Simulation summary

| Crystal | Symmetry | System | Theory | Atomic volume [Å3/atom] | experiment |
|---|---|---|---|---|---|
| rock-salt SnSe | Fm-3m | +1.2% uniaxial strain along [110] | HSE12s | 27.1 | unstrained SnSe (Fm-3m): volume = 27.27 Å³/atom (diffraction) |